{"compound": "copper(II) selenite", "space_group": "P-1, #2", "system": "at 2 GPa", "method": "CHGNet 0.3.0+D3(BJ) (machine-learned potential)", "remark": "not the ground state", "volume [Å³ per atom]": 12.5, "experiment": "CuSeO3 (P21/c) at ambient pressure: volume = 13.36 Å³/atom (diffraction)"}
{"compound": "N4S5", "space_group": "P21, #4", "method": "vdW-DF-C09", "electron effective mass [electron masses]": 1.44}
{"compound": "Sr2PCl", "space_group": "R-3m, #166", "method": "DFT (PBEsol)", "formation energy [eV per atom]": -1.70}
{"compound": "SrPtBi2 intermetallic", "space_group": "Cmmm, #65", "method": "PET-OMAD-S (machine-learned potential)", "shear modulus (Hill average) [GPa]": 13.82, "Young's modulus (Hill average) [GPa]": 37.75, "Poisson's ratio (Hill average)": 0.366, "longitudinal speed of sound in a polycrystal [km/s]": 2.572, "transverse speed of sound in a polycrystal [km/s]": 1.183, "elastic Debye temperature [K]": 128.5, "experiment": "SrPtBi2 (orthorhombic LuNiSn2-type, Pnma): Debye temperature = 173 K (ceramic, calorimetric, low-temperature heat capacity)"}
{"compound": "Ti4ZnInN2", "space_group": "P-6m2", "method": "DFT (PBEsol)", "density of states within about 0.2 eV of the Fermi level [states/eV per atom]": 0.469}
{"compound": "Nb4Ta3Mo2 intermetallic", "space_group": "P-3m1, #164", "method": "hybrid DFT (HSE06)", "lowest optical phonon at the zone centre (negative if imaginary) [cm⁻¹]": 74.45}
{"compound": "Sn2Be2P3As", "space_group": "C2, #5", "system": "+1.2% biaxial strain in the (001) plane", "method": "DFT (r2SCAN)", "longest distance from As to its first shell of neighbours [Å]": 2.286, "strain normal to the (001) plane [%]": -0.741}
{"compound": "Ba2IrZnO6", "space_group": "Fm-3m", "system": "+1% biaxial strain in the (001) plane", "method": "DFT (LDA)", "remark": "not the ground state", "density of states within about 0.2 eV of the Fermi level [states/eV per atom]": 0.649, "spin polarisation near the Fermi level [%]": 16.98, "largest spin moment on one atom [μB]": 0.946}
{"compound": "LaIrIn3 intermetallic", "space_group": "I4mm, #107", "method": "DFT (PBEsol)", "density [g/cm³]": 9.397, "mean distance to the nearest neighbour [Å]": 2.796, "lattice constant a [Å]": 4.328, "lattice constant c [Å]": 12.74, "mean distance from the In site to its first shell of neighbours [Å]": 2.882}
{"compound": "RbCsSi2H4", "space_group": "P1, #1", "method": "PET-OMAD-S (machine-learned potential)", "energy of mixing from RbSiH2 and CsSiH2 in the C2 structure [meV/atom]": 0.563}
{"compound": "niobium tungsten silicide NbW3Si8", "space_group": "Pmmm, #47", "method": "hybrid DFT (HSE06)", "volume [Å³ per atom]": 13.6}
{"compound": "SnAu2STe2", "space_group": "P3m1, #156", "method": "rev-vdW-DF2", "remark": "without LO-TO splitting", "highest zone-center phonon [cm⁻¹]": 168}